Calculated properties

formula	space group	system	functional	volume [Å³ per atom]	experimental value
Sn₂S₃Se	Cm, no. 8	biaxially strained by -1.5% in the (100) plane	r2SCAN+D3(BJ)	23	-
Al₂SeS	P6̄m2, no. 187	under 1 GPa	r2SCAN+D3(BJ)	23	-
AuAg₁₂In₃	Pmmm, no. 47	+0.8% strain applied along the [010] axis	PBEsol	18	-
K₂ZrWO₆	P4/mmm, no. 123	under 9 GPa	PBE	13	-
InGaP₂	P3m1, no. 156	-	PBE+D3	23	-
bcc Fe	-	-	LAK	13	volume 11.73 Å³/atom (diffraction)
LiCuCl2	R-3m	at 12 GPa	r2SCAN+D3(BJ)	14	-
MoRe2O9	P4/mmm	-	PBEsol	13	-
NaKNiF₄	I4mm, no. 107	-	MACE-MPA-0 (machine-learned potential)	15	-
W₂Mo₅N₇	P6̄m2, no. 187	-	PBEsol	10	-
Sc₂InAlN₄	P4/mmm, no. 123	-	vdW-DF-cx	11	-
TeMoO₆	P4/mbm, no. 127	-	LDA	13	-